Calculated properties

At the PBE+D3(BJ) level, rhombohedral BiScSe<sub>2</sub>Te [R3m, no. 160] shows a theoretical electronic band gap of 0.72 eV. At the r²SCAN level, GaAl3Sb2As2 [Pm] (+1% uniaxial strain along [010]) shows a lowest optical phonon frequency at Γ (imaginary shown as negative) of 56.51 cm⁻¹. According to LDA, hexagonal gallium nitride GaN [P-6m2, no. 187] has a density of states within about 0.2 eV of the Fermi energy of 0.288 states/eV per atom and an average Fermi velocity of 5.022 10⁵ m/s. At the PBEsol level, monoclinic intermetallic Ru<sub>2</sub>Ni [C2/m, no. 12] (-0.5% biaxial strain in the (001) plane) shows a density of states within about 0.2 eV of the Fermi energy of 1.184 states/eV per atom, an E<sub>strain</sub> of 1.029 meV atom⁻¹ and an average in-plane stress (σ<sub>xx</sub> + σ<sub>yy</sub>)/2 (tensile > 0) of -2.494 GPa. According to PET-OMat-S (machine-learned potential), hexagonal NbMo<sub>2</sub>CN<sub>2</sub> [P-6m2, no. 187] (+0.5% biaxial strain in the (11-20) plane) has a mean atomic volume of 10.6 A^3/atom. At the PBEsol+D3(BJ) level, orthorhombic aluminum antimonide AlSb [Cmcm, no. 63] (remark: doubtful: it relaxed to a cell whose proportions differ from the given one's by over 8%) shows a density of states within about 0.2 eV of the Fermi energy of 0.308 states/eV per atom, an average Fermi velocity of 8.957 10⁵ m/s and an energy difference ΔE with respect to the zincblende phase of 38.38 meV atom⁻¹. According to PBEsol, trigonal hafnium titanium nitride Hf<sub>2</sub>TiN<sub>3</sub> [P-3m1, no. 164] (-4.5% biaxial strain in the (0001) plane) has a (0001) out-of-plane strain of 4.017 %. At the PBEsol level, monoclinic lead zirconium titanium oxide Pb<sub>3</sub>ZrTi<sub>2</sub>O<sub>9</sub> [Pm, no. 6] (remark: doubtful) shows an electron band mass of 1.00 m_0. At the PBE level, c-HfO<sub>2</sub> shows a mean atomic volume of 10.9 A^3/atom. In the lab, it shows a volume of 11.15 Å³/atom (diffraction). According to MACE-MPA-0 (machine-learned potential), trigonal GeSi<sub>7</sub>C<sub>8</sub> [P3m1, no. 156] has a bulk modulus B<sub>0</sub> of 210 GPa. According to PET-OMat-S (machine-learned potential), hexagonal FeNiGe (remark: not the ground state) has a mean atomic volume of 12.1 A^3/atom. According to PBEsol, LaAlH6 [R-3m] (+0.5% biaxial strain in the (0001) plane) has a (0001) out-of-plane strain of -0.068 %. At the PBEsol level, RuCoNi [C2/m] (+3% uniaxial strain along [010], other dimensions held) shows a magnetic moment per atom of 0.58 Bohr magnetons per atom. According to PET-MAD-S 1.6+D3(BJ) (machine-learned potential), trigonal gallium aluminum nitride GaAl<sub>3</sub>N<sub>4</sub> [P3m1, no. 156] (+1.6% uniaxial strain along [0001]) has a mean atomic volume of 10.7 A^3/atom. At the LAK level, trigonal InAl<sub>5</sub>As<sub>2</sub>Sb<sub>4</sub> [P3m1, no. 156] (on the lattice of InGa5As2Sb4) shows a theoretical lowest direct band-gap energy E<sub>dir</sub> of 1.008 eV. At the HSE06@PBE level, trigonal Ga<sub>3</sub>P<sub>2</sub>As [P3m1, no. 156] shows a theoretical electronic band gap of 2.04 eV.